Ruddlesden-Popper Sr2SnO4 (I4/mmm) | r²SCAN | volume per atom: 15 A^3/atom
gamma-CuTi (P4/nmm) | r²SCAN | volume per atom: 14 A^3/atom; vs observed: volume = 14.22 Å³/atom (diffraction)
BiVO4 (P21/c) | r²SCAN | volume per atom: 13 A^3/atom; vs observed: BiVO4 (Pbcn): volume = 13.51 Å³/atom (diffraction)
Cu2SrBaS3 (R3m) | r²SCAN | volume per atom: 22 A^3/atom
Ru3Pt2O7 (Cmc21) | r²SCAN | volume per atom: 11 A^3/atom
Sc7N (Cmc21) | r²SCAN | volume per atom: 22 A^3/atom
Cs2NaOsO6 (Fmm2) | r²SCAN | volume per atom: 17 A^3/atom
Ba12Lu5Bi9O42 (C2/m) | r2SCANh | volume per atom: 16 A^3/atom
FeCoNiCuSr2N4 (P2) | r²SCAN | volume per atom: 14 A^3/atom
Bi2YNa2Cs (P-3m1) | r²SCAN | volume per atom: 36 A^3/atom
TaTi2C (C2/m) | r²SCAN | volume per atom: 14 A^3/atom
Nb4Si (R-3), non-spin-polarized | r²SCAN | volume per atom: 17 A^3/atom
FeNaI4 (I-4) | r2SCAN+U+rVV10 | volume per atom: 42 A^3/atom
BiZnNa (P63mc) | r2SCAN+rVV10 | volume per atom: 24 A^3/atom
ZrSe2S (P21/m) | r2SCAN+rVV10 | volume per atom: 23 A^3/atom
Sc2CoSrS6 (C2/m) | r²SCAN | volume per atom: 21 A^3/atom